1. LiMnN2 (I-42d, No. 122), (100) slab: r²SCAN work function 5.3 eV
2. ω-Zr (P6/mmm, No. 191), (21-31) slab: r2SCAN+D4 work function 3.4 eV [measured: Zr (P63/mmc): work function 4.05 eV (photoelectric measurement)]